Simulation summary

In the lab, Cu3Se2 (P-421m) shows a volume of 17.56 Å³/atom (diffraction). vdW-DF-C09 gives Cu3Se2 (Cmm2) a V/N of 17.4 Å3/atom.
rigid-ion Morse (force field) predicts that cubic barium titanate (Pm-3m) (remark: doubtful) has a ΔE (vs. C2221 phase) of -29.95 meV/atom.